Simulation summary

formula & space group & case & measured & functional & remark & result \\
\hline
alpha-magnesium dichloride & R-3m & shear strain of +1.8% between the [1-100] and [11-20] directions & - & r2SCAN+D3(BJ) & without LO-TO splitting & highest optical phonon frequency at Γ 351 cm^-1 \\
Sn3Au2Sc3 & P-62m & at the lattice parameters of Sc3Ir2Sn3 & - & AM05 & - & density of states within about 0.2 eV of the Fermi energy 0.518 states/eV per atom \\
BiNb2K3O9 & P-3m1 & - & - & LAK & doubtful & orientationally averaged effective hole mass (harmonic average) 1.453 m₀ \\
Al6AsP2Sb3 & C2/m & - & - & r2SCAN & - & crystal density 4.605 g cm⁻³; average nearest-neighbor distance ⟨dNN⟩ 2.623 angstrom; a 6.478 angstrom; lattice parameter b 11.22 angstrom; unit-cell parameter c 6.931 angstrom; conventional unit-cell parameter β 108.0 degrees \\
Y2TeSeF2 & C2/m & -0.5% biaxial strain in the (010) plane & - & r2SCAN & - & a 18.86 angstrom; lattice parameter b 4.115 angstrom; unit-cell parameter c 7.071 angstrom; crystal density 5.159 g cm⁻³; average nearest-neighbor distance ⟨dNN⟩ 2.630 angstrom; minimum distance from Y to its nearest neighbors 2.361 angstrom \\
selenium(IV) oxide & Pmc21 & - & - & LDA & - & theoretical lowest direct bandgap 3.999 eV \\
CoVGe & P63/mmc & biaxially strained by -2.4% in the (0001) plane, cell otherwise fixed & - & PET-OMAD-S (machine-learned potential) & without LO-TO splitting & highest optical phonon frequency at Γ 340 cm^-1 \\
SnAg2Ba & R-3m & - & - & WC & - & density of states within about 0.2 eV of the Fermi energy 0.340 states/eV per atom; ⟨vF⟩ 6.999 10⁵ m/s \\
layered perovskite MgRb2F4 & - & - & a = 4.055, c = 13.79 Å (K2NiF4 type) & r2SCAN & - & a 4.053 angstrom; unit-cell parameter c 13.79 angstrom; crystal density 3.977 g cm⁻³; average nearest-neighbor distance ⟨dNN⟩ 2.248 angstrom \\
cadmium metastannate & Cmcm & - & CdSnO3 (Pnma): band gap 3.0 eV (powder) & HSE06 & - & theoretical lowest direct bandgap 2.492 eV \\
Cu3Ir2Pt & P-6m2 & (0001) plane strained biaxially by +1.5% & - & PBEsol & - & wavenumber of the lowest-lying optical phonon at the Brillouin zone centre (negative if imaginary) 43.91 cm^-1 \\
Al2In & I4/mmm & - & - & PET-OMat-S (machine-learned potential) & - & Hill-averaged shear modulus GH 10.39 GPa; Hill-averaged Young's modulus 29.18 GPa; elastic constant C11 77.77 GPa; elastic constant C12 47.70 GPa; elastic constant C13 34.45 GPa; elastic constant C33 73.05 GPa \\
Ru6GeSi2 & P-62m & - & - & OFR2 & - & density of states within about 0.2 eV of the Fermi energy 0.871 states/eV per atom \\
Bi2InBaLi & I-4m2 & - & - & LDA & - & density of states within about 0.2 eV of the Fermi energy 0.080 states/eV per atom \\
Ti2Ge & P4/nmm & - & - & MACE-MPA-0 (machine-learned potential) & - & ΔE relative to P-62m 7.62 meV/atom \\
MgCa2PAs & Cmc21 & (010) plane strained biaxially by +1.6% & - & r2SCAN & - & V/N 25.0 Å^3/atom \\
tetragonal molybdenum monoboride & - & - & formation enthalpy -104 kJ/mol (at 298 K) & rSCAN & doubtful: it includes the strain energy of another functional's geometry & formation energy from the elements -0.52 eV atom⁻¹ \\
Hf3MgO4 & Pm-3m & at the lattice parameters of MgHf3N4 & - & MACE-MPA-0 (machine-learned potential) & - & wavenumber of the lowest-lying optical phonon at the Brillouin zone centre (negative if imaginary) -84.19 cm^-1 \\
SnPbHf2O6 & R3m & - & - & r2SCAN & doubtful & orientationally averaged effective hole mass (harmonic average) 1.077 m₀ \\
tetradymite-type Bi2Te2Se & - & uniaxially strained by +3% along [1-100] & - & rVV10 & - & wavenumber of the lowest-lying optical phonon at the Brillouin zone centre (negative if imaginary) 35.84 cm^-1 \\
Ga2AlSb3 & P3m1 & - & - & r2SCAN0 & - & theoretical band gap 1.74 eV \\
Cr8NbTa3 & P-4m2 & - & - & HSE06 & - & V/N 13.5 Å^3/atom \\
ScAlN2 & C2/m & (100) plane strained biaxially by -1.5% & - & PBEsol & - & theoretical band gap 0.55 eV \\
Ga2ZnSTeSe2 & P1 & - & - & r2SCAN & - & orientationally averaged effective hole mass (harmonic average) 0.351 m₀; highest Gamma-point phonon wavenumber of the calculated cell 327.0 cm^-1; excess enthalpy over a mechanical mixture of P1 ZnGa2SSe3 and P1 ZnGa2STe3 8.258 meV/atom \\